{"formula": "Pb₃TeSe₈", "sg": "R3̄m", "xc": "HSE06", "calculated band-gap energy [eV]": 0.00}
{"formula": "MnCo2Sn", "sg": "Fm-3m", "xc": "LDA", "D(E) averaged from about 0.2 eV below to about 0.2 eV above E_F [states/eV per atom]": 0.343, "⟨v_F⟩ [10⁵ m/s]": 5.038, "spin polarization ratio near the Fermi energy [%]": 67.96, "maximum site-projected spin moment [μ_B]": 2.994, "experiment": "ordered moment 3.6 μB (L2_1, for Mn)"}
{"formula": "ScRh₂NiB", "sg": "P4/mmm", "case": "+3% biaxial strain in (110), no Poisson relaxation", "xc": "HSE06", "remark": "without LO-TO splitting", "ω_max(Γ) [cm^-1]": 507}
{"formula": "MnIr2", "sg": "Cmmm", "case": "+1.2% uniaxial strain along [010]", "xc": "r2SCAN", "magnetic moment per atom [Bohr magnetons per atom]": 0.93}
{"formula": "GeS", "sg": "P3m1", "case": "under biaxial strain of -1% in the (0001) plane", "xc": "HSE06", "calculated E_g^dir [eV]": 2.744, "experiment": "unstrained GeS (Pnma): smallest direct gap 1.59 eV (single crystal, 295 K, photoreflectance)"}
{"formula": "CdGa2Te2Se2", "sg": "C2", "xc": "PET-OMat-S (machine-learned potential)", "remark": "without LO-TO splitting", "ω_max(Γ) [cm^-1]": 224}
{"formula": "AgSbF₆", "sg": "R3̄", "xc": "HISS", "volume per atom [A^3/atom]": 19.6, "experiment": "AgSbF6 (Ia-3): volume 14.93 Å³/atom (diffraction)"}
{"formula": "Fe₂CoGe", "sg": "P4/mmm", "xc": "PET-OMat-S (machine-learned potential)", "ΔE_f [eV/atom]": -0.10}